Rb2ZnSe2 [Ibam] was studied in DFT (PBEsol), where its V/N equals 31.4 Å^3/atom. CsKLiSb [No. 160] was studied in hybrid DFT (HSE06) (remark: doubtful: two programs disagree under PBEsol), where its V/N equals 42.8 Å^3/atom. Within DFT (r2SCAN), CSi₃ [No. 156] is found to have a V/N of 14.7 Å^3/atom. Within DFT (PBEsol), ScTaO4 [P21/c] is found to have a V/N of 11.8 Å^3/atom. Co₃NiRu₄ [No. 229] was studied in HSEsol (remark: doubtful), where its V/N equals 12.8 Å^3/atom. TaMo₄ [No. 166] was studied in DFT (PBEsol), where its V/N equals 15.7 Å^3/atom. SrAg₂AlGe [No. 44] was studied in PET-OMat-S (machine-learned potential), where its V/N equals 22.2 Å^3/atom. La₂Zn₂PSbO₂ [No. 99] was studied in DFT (r2SCAN), where its V/N equals 19.8 Å^3/atom. Ba4Se2STe [Pmmm] was studied in rev-vdW-DF2, where its V/N equals 37.8 Å^3/atom. InSiTe3 [P-31m] (-2.4% uniaxial strain along [1-100]) was studied in HSE06+D3, where its V/N equals 31.0 Å^3/atom. ScAlB₂N₄ [No. 6] was studied in DFT (PBEsol), where its V/N equals 8.8 Å^3/atom. half-Heusler VCoGe was studied in LAK, where its V/N equals 14.1 Å^3/atom. Within DFT (r2SCAN), Na₂LuScSeS₃ [No. 6] is found to have a V/N of 21.6 Å^3/atom. Within DFT (LDA), A15 V3Sn [Pm-3n] (-0.5% biaxial strain in the (001) plane) is found to have a V/N of 14.4 Å^3/atom. In experiments on unstrained V3Sn (Pm-3n), the volume is 15.44 Å³/atom (diffraction). Within hybrid DFT (HSE06), TaNbCo₂Si₂ [No. 115] is found to have a V/N of 14.4 Å^3/atom. Li2O [P42/mnm] (+2% biaxial strain in the (001) plane) was studied in WC, where its V/N equals 9.7 Å^3/atom. Measurements on unstrained Li2O (Fm-3m) find a volume of 8.19 Å³/atom (diffraction). Zr₂Co [No. 140] was studied in PET-OMat-S (machine-learned potential), where its V/N equals 18.5 Å^3/atom. As measured, it has a volume of 18.62 Å³/atom (diffraction). Within vdW-DF-C09, SiS₂ (silicon disulfide) [No. 58] is found to have a V/N of 17.0 Å^3/atom. Measurements on SiS2 (I-42d) find a volume of 21.34 Å³/atom (diffraction). Within r2SCAN+D3(BJ), CaThBr₆ [No. 12] is found to have a V/N of 35.7 Å^3/atom. Within r2SCAN+D3(BJ), WSTe [No. 160] (external pressure of 3 GPa) is found to have a V/N of 20.3 Å^3/atom. Sn₅C₄Ge [No. 82] was studied in DFT (LDA), where its V/N equals 17.2 Å^3/atom. Within DFT (r2SCAN), Cu3Au2Sn [C2/m] (-2% biaxial strain in the (010) plane) is found to have a V/N of 15.5 Å^3/atom. GaSeF [No. 11] was studied in rVV10, where its V/N equals 21.1 Å^3/atom. HfW₄S₁₀ [No. 12] was studied in rVV10, where its V/N equals 19.6 Å^3/atom.